Simulation summary

[r²SCAN+rVV10] SnOS (space group No. 2): volume = 17.5 A^3/atom
[r²SCAN+rVV10] Si₂Bi₂Se (space group No. 10): volume = 27.6 A^3/atom
[r²SCAN+rVV10] AgHg₂InTe₄ (space group No. 121): volume = 34.1 A^3/atom
[r²SCAN+rVV10] Mg2Ga2PN5 (space group Imm2): volume = 11.1 A^3/atom
[r²SCAN] RhBF₆ (space group No. 2): volume = 13.0 A^3/atom
[r²SCAN] FeNi₂Pt₂ (space group No. 65): volume = 12.9 A^3/atom
[r²SCAN] Ba₂La₂NbAs₅ (space group No. 62): volume = 31.1 A^3/atom
[HSE] LuTa₇O₁₉ (space group No. 188): volume = 12.2 A^3/atom
[r²SCAN+rVV10] NiAuO2(NO3) (space group P-1): volume = 13.3 A^3/atom
[r²SCAN+rVV10] PmP₂O₆Br (space group No. 2): volume = 18.2 A^3/atom
[r²SCAN] Cs₂SiF₆ (space group No. 225): volume = 19.5 A^3/atom; vs experimental value: volume 19.52 Å³/atom (diffraction)
[r²SCAN+rVV10] MnZn₂Ga₂P₄ (space group No. 17): volume = 18.7 A^3/atom
[r²SCAN] CrHf₃N₅ (space group No. 12): volume = 11.2 A^3/atom
[r²SCAN] Sc₂MoN₄ (space group No. 62): volume = 13.0 A^3/atom
[GGA-PBEsol] Cr6PdGa4 (space group P4/mmm): volume = 12.6 A^3/atom
[r²SCAN] Ca2RuO5 (space group C2/c): volume = 12.8 A^3/atom
[r²SCAN+rVV10] Mg₅SiP₂ (space group No. 15): volume = 21.4 A^3/atom
[r²SCAN] In2NbO3 (space group P1): volume = 16.1 A^3/atom
[r²SCAN+U] Cu₃SnO₅ (space group No. 33): volume = 11.0 A^3/atom
[r²SCAN+U] CuFeCrO₃ (space group No. 11): volume = 10.9 A^3/atom
[r²SCAN] FeGa₂Al (space group No. 63): volume = 14.4 A^3/atom
[r²SCAN] C49 HfSi2 (space group Cmcm): volume = 16.2 A^3/atom; vs experimental value: volume 16.23 Å³/atom (diffraction)
[HSE] NiAs-type MnO (space group P63/mmc): volume = 10.9 A^3/atom; vs experimental value: MnO (Fm-3m): volume 10.97 Å³/atom (diffraction)
[r²SCAN] Hf₂VAu (space group No. 139): volume = 18.9 A^3/atom